Calculated properties

[r2SCAN] Rb3Cd4P2F5 [I4/mmm]: computed band gap = 1.02 eV
[r²SCAN+rVV10] AgSbSe [P21/c]: computed band gap = 0.00 eV
[r2SCAN] Y-Co-Sn compound YCoSn [Pnma]: computed band gap = 0.00 eV
[HSE06] GeV2S4 [Fd-3m]: computed band gap = 0.15 eV
[DD-r²SCANH with spin-orbit coupling] BaC2 [Cmmm]: computed band gap = 2.71 eV
[r²SCAN+U+rVV10] Fe2Nb4O13 (iron niobium oxide) [C2/m]: computed band gap = 2.60 eV
[HSE06] MnInO(AsO4) [C2/c]: computed band gap = 2.27 eV
[r2SCAN] Sr5GeAs2 [P-1]: computed band gap = 0.12 eV
[GW (G0W0@r²SCAN)] LuMg(NO3)5 [P1]: computed band gap = 8.28 eV
[r2SCAN] Th-Fe-Be compound Th3Fe14Be [P-62m]: computed band gap = 0.00 eV
[HSE06] Ge2SeS [Pnma]: computed band gap = 0.40 eV; vs measured: Ge2SeS (alloy, Pnma): band gap = 1.38 eV (polarised absorption and photoreflectance)
[r²SCAN+rVV10] HgGeMoBr6 [P-1]: computed band gap = 2.20 eV